Calculated properties

Formula & Symmetry & System & Functional & Remark & Result & expt. \\
\hline
ordered NbW0.5Mo1.5 & Cmmm & (010) surface, thickness t = 13.5 Å & DFT (r2SCAN) & doubtful & density of electronic states g(E) within roughly 0.2 eV on either side of the Fermi level 0.587 states/eV per atom & - \\
Nb2Se3 & - & Ta substituting for Nb (site 1 of 2) in a sheet, 1 in 14 & DFT (PBEsol) & - & density of electronic states g(E) within roughly 0.4 eV on either side of the Fermi level 0.384 states/eV per atom & - \\
ScTa2Ga4 & - & (101) slab, ≈13-Å-thick layer with the outermost Ga substituted by Zn, indices in the ordered crystal's lattice basis & DFT (r2SCAN) & - & work function Φ 4.53 eV & - \\
Zr3TiSeTe7 & P3m1 & neutral vacant Te site (Va_Te) (site 4 of 7), 36-atom simulation cell, with respect to the elemental phases & MS-PBEl & doubtful: it includes the strain energy of another functional's geometry & defect formation enthalpy ΔHf 2.25 eV & - \\
NaLa2TaO6 & R3 & F substituting for O (F_O) (site 1 of 2), 1-in-24 replacement & DFT (r2SCAN) & - & net μ_spin per cell 1 μ_B; highest spin moment of any atom 0.458 μ_B & - \\
URu2Si2 & I4/mmm & - & hybrid DFT (HSE06) & not the ground state & density of electronic states g(E) within roughly 0.2 eV on either side of the Fermi level 0.333 states/eV per atom; spin polarization near the Fermi level -19.33 %; highest spin moment of any atom 2.254 μ_B & ordered moment = 0.03 μB (for U, approximate saturation moment) \\
InGa3N4 & P-4m2 & neutral Ga-on-In antisite, 32-atom cell & r2SCAN+D3(BJ) & - & calculated largest eigenvalue gap in the neighborhood of the Fermi level 1.381 eV; calculated energy of the lowest unoccupied state relative to the highest occupied state 1.381 eV & InGa3N4 (alloy, P63mc): band gap = 2.55 eV (film, 105 nm, 295 K, optical transmission) \\
LaHS2 & P2_1/m & - & DFT (PBEsol) & - & lattice parameter a 5.493 Å; lattice parameter b 4.412 Å; unit-cell parameter c 7.444 Å; ρ 3.966 g cm⁻³; mean distance to the closest neighbouring atom 2.098 Å; β (conventional cell) 108.7 degrees & - \\
Cu3BiTe4 & Fmm2 & - & DFT (PBEsol) & - & density of electronic states g(E) within roughly 0.4 eV on either side of the Fermi level 0.527 states/eV per atom & - \\
Nb2W2Mo3C7 & P3m1 & - & MACE-MPA-0 (machine-learned potential) & - & shear modulus (VRH average) 149.1 GPa; VRH Young's modulus 396.3 GPa; elastic stiffness constant C11 592.2 GPa; elastic stiffness constant C12 263.7 GPa; elastic stiffness constant C13 262.0 GPa; elastic stiffness constant C33 722.6 GPa & - \\
CuS2C2O6F6 & P-1 & nanosheet, 2L & HSE06+D3(BJ) & doubtful & me* 4.91 mₑ & - \\
Ti3B4 & C2/m & S substituting for B (9-fold site), 1 in 20 & DFT (r2SCAN) & - & lattice parameter a 4.473 Å; lattice parameter b 13.76 Å; unit-cell parameter c 3.049 Å; average of the 2 shortest interatomic distances from the doping site 1.997 Å; per-atom volume change ΔV/V0 1.291 % & - \\
W2RuPt & I4/mmm & (100) surface, thickness t = 5.8 Å & PET-OMat-S (machine-learned potential) & - & E_surf 3.17 J m-2 & - \\
lead metastannate & C2/m & (100) surface, thickness t = 6.3 Å & PET-OMAD-S (machine-learned potential) & - & E_surf 0.32 J m-2 & - \\
Cs2ZrCl4Br2 & C2/m & (110) surface, thickness t = 12.7 Å & TM & doubtful: it includes the strain energy of another functional's geometry & E_surf 0.14 J m-2 & - \\
NbRh2Al3 & - & (110) slab, ≈8-Å-thick layer with the outermost Al substituted by Ag, indices in the ordered crystal's lattice basis & AM05 & - & density of electronic states g(E) within roughly 0.2 eV on either side of the Fermi level 0.668 states/eV per atom & - \\